Calculated properties

CoPdPt₂ (P4/mmm, #123) | GGA-PBEsol | lattice constant a 2.700 Å | lattice constant c 7.599 Å | density 16.65 g/cm³ | mean distance to the nearest neighbour 2.622 Å
RhCoHgAl (F-43m), on the lattice of RhCoZnAl | DFT-LDA | net moment 0.00 μB/atom
C₂Cr₂MoTa (Pm, #6) | GGA-PBEsol (remark: without LO-TO splitting) | top optical phonon 760 cm-1
Magnéli phase O₁₅V₈, uniaxial strain ∥ [010]: +2.25% | GGA-PBEsol | volume 9.9 Å³/atom; vs measured: unstrained O15V8 (P-1): volume = 9.90 Å³/atom (diffraction)
GaO₈ScTa₂ (Cm, #8) | r²SCAN | mean electron mass 1.10 m_e
Ta3WAs4 (Cc) | r²SCAN | computed band gap 0.00 eV
Rb4SnPb3Br12 (I4/m) | MACE-MPA-0+D3(BJ) (machine-learned potential) (remark: without LO-TO splitting) | top optical phonon 171 cm-1
B₂Cr (R3̄m, #166), (101̄0) biaxial strain, ε = +1.2% | r²SCAN | density of states within about 0.2 eV of the Fermi level 0.381 states/eV per atom | energy relative to the unstrained cell 4.979 meV/atom | mean in-plane stress, positive in tension 8.462 GPa